When Ga2In4P3As3 (Cm) is calculated with r2SCAN, the hole mass (harmonic mean over directions) is 0.120 m_e.

When V2Nb3CN4 (Amm2) is calculated with LDA (remark: doubtful), the density of states within about 0.4 eV of the Fermi level is 0.373 states/eV per atom.

We ran PBEsol on marcasite-type OsP2 and found that its volume is 14.6 Å³/atom. Measurements on it find a volume of 14.45 Å³/atom (120 K, diffraction).

We ran GLLB-SC on a 2D sheet of 1T-SnSSe (1 layer) and found that its theoretical smallest direct gap is 2.211 eV.

When a 2D sheet of BiMnSbTe4 (R3m) (1 layer) is calculated with SCAN, the net magnetic moment is 0.71 μB/atom.

When Pt2GeSi (Pmn21) is calculated with PBE, the volume is 16.2 Å³/atom.

We ran PBEsol on AlAu (Pnma) and found that its lattice constant a is 6.181 Å, its lattice constant b is 3.527 Å, its lattice constant c is 6.292 Å, its density is 10.85 g/cm³, its mean distance to the nearest neighbour is 2.597 Å and its shortest distance between two atoms is 2.597 Å. Experiment gives AlAu (distorted MnP (B31) type, P21/m) a density of 11 g/cm³ (X-ray density, Guinier X-ray diffraction).

When a B-on-Si substitution (BSi) (site 2 of 2) in GeSi3O8 (P-4) (1 in 6) is calculated with PBEsol, the net spin moment of the cell is 1 μB and the largest spin moment on one atom is 0.176 μB.

We ran rSCAN on the (111) facet of fcc Au (4.7 Å film) (remark: doubtful: it includes the strain energy of another functional's geometry) and found that its surface energy is 0.70 J/m2. In the lab, Au (Fm-3m) shows a mean surface energy of 1.4 J/m² (solid-vapor).

When a Fe-on-Ti substitution (FeTi) (site 1 of 2) in Ti3SrBa2O9 (Pm) (1 in 6) is calculated with PBE, the substitution energy is 6.34 eV.

When a neutral vacant Co site (VCo) in CoScTe (P-43m) (24-atom cell, from the pure elements) is calculated with MACE-MPA-0 (machine-learned potential), the formation energy is 0.39 eV.

When a 2D sheet of In5AlSe6 is calculated with PBE, the theoretical band gap is 1.57 eV.

When Sn2LaRbO6 (P4/mmm) is calculated with PBE, the volume is 14.1 Å³/atom.

When the (100) surface of FeTeS (Pmn21) (5.4 Å film) is calculated with AM05 (remark: doubtful), the work function is 4.69 eV.

When the (11-20) facet of Cu3Ni (R-3m) (4.9 Å film) is calculated with LDA, the mean distance to the nearest neighbour is 2.372 Å, the distance between the film's outermost nuclei is 3.550 Å and the shortest distance between two atoms is 2.326 Å.

When the (110) facet of Mo4Nb3 (C2/m) (8.7 Å film) is calculated with PBEsol, the work function is 4.33 eV.